Computed values

## C28H32CdO9 (C2)
DD-RSH-CAM+SOC results
calculated minimum vertical band gap: 5.420 eV

## K4F3Br (Pmmm)
vdW-DF-cx results
calculated minimum vertical band gap: 4.766 eV

## Rb2AgLaCl6 (Fm-3m), +1.5% biaxial strain in the (110) plane, other dimensions held
HSE06@PBE results
calculated minimum vertical band gap: 5.544 eV

## Ca2PN3 (Cmce)
DFT-HSE06 results
calculated minimum vertical band gap: 3.924 eV
median energy of optical excitations: 9.174 eV

## Mg3Sn2ZnO6 (P4mm), at 6 GPa
HSE06+D3 results
calculated minimum vertical band gap: 2.378 eV

## triclinic Li$_2$BeSiTe$_4$ (P1), biaxial ε$_∥$ = +4.5%, (001) plane
DFT-HSE06 results
calculated minimum vertical band gap: 1.337 eV
orientationally averaged effective hole mass (harmonic average): 0.629 mₑ

## trigonal HfSn$_2$O$_6$ (P$\bar{3}$1m)
evGW0@PBEsol results
calculated minimum vertical band gap: 4.783 eV

## monoclinic AgCdGaTe$_2$Se (Cc), biaxial ε$_∥$ = +3%, (100) plane
PBEsol0 results
calculated minimum vertical band gap: 1.454 eV

## triclinic C$_{20}$H$_{10}$N$_2$ (P$\bar{1}$), under 1.5 GPa
HSE06+D3(BJ) results
remark: doubtful: the cell isn't fully relaxed
calculated minimum vertical band gap: 1.377 eV
orientationally averaged effective hole mass (harmonic average): 2.363 mₑ

## tetragonal BaCu$_2$O$_2$ (I4$_1$/amd), using the SrCu$_2$O$_2$ cell parameters
vdW-DF3-opt2 results
calculated minimum vertical band gap: 1.327 eV

## In3Ga5As8 (R3m), at 4 GPa
DFT-r2SCAN results
calculated minimum vertical band gap: 0.475 eV

## Tl2LiGaF6 (Fm-3m)
DFT-HSE06 results
calculated minimum vertical band gap: 5.457 eV

## Na2La2SbCl5 (I4/mmm), at 0.5 GPa
revPBE0 results
calculated minimum vertical band gap: 1.103 eV

## Ba2In2O5 (Ima2)
DSH results
calculated minimum vertical band gap: 3.116 eV
measured: optical gap 2.94 eV (at an unstated temperature, by diffuse reflectance spectroscopy, on a polycrystal)

## monoclinic Ge$_2$HCl$_5$ (P2$_1$/c)
HSE06+D3 results
calculated minimum vertical band gap: 5.199 eV

## triclinic Pb$_2$Cd$_2$SnSe$_5$ (P$\bar{1}$), under 1 GPa
HSE12s results
calculated minimum vertical band gap: 1.400 eV

## trigonal In$_5$AlN$_6$ (P3m1)
SCAN results
calculated minimum vertical band gap: 0.156 eV

## hexagonal NaSrSb (P6$_3$/mmc)
HSE12 results
calculated minimum vertical band gap: 0.474 eV
orientationally averaged effective hole mass (harmonic average): 0.144 mₑ

## orthorhombic Cs$_2$Ag$_2$HfSe$_4$ (C222)
LMBJ results
calculated minimum vertical band gap: 3.135 eV

## monoclinic SrCaFeN$_2$ (C2/m), ε = -2.25% along [100], all other strain components zero
AK13 results
calculated minimum vertical band gap: 1.046 eV

## MoO$_3$-II (P2$_1$/m), biaxial ε$_∥$ = -0.5%, (001) plane
DFT-HSE06 results
calculated minimum vertical band gap: 4.073 eV
median energy of optical excitations: 7.125 eV
measured: MoO3 (orthorhombic alpha-MoO3, Pnma): smallest direct gap 3.2 eV (nanostructure, diffuse reflectance spectroscopy)

## InGaSSe, sheet, +1.5% biaxial strain in its plane
DFT (LDA) results
calculated minimum vertical band gap: 2.000 eV

## rhombohedral Ba$_3$W$_2$O$_9$ (R$\bar{3}$m), under 3 GPa
DFT (LDA) results
calculated minimum vertical band gap: 2.704 eV

## Hg5ZnSe5Te (P3), +3% biaxial strain in the (0001) plane
DFT-HSE06 results
calculated minimum vertical band gap: 0.194 eV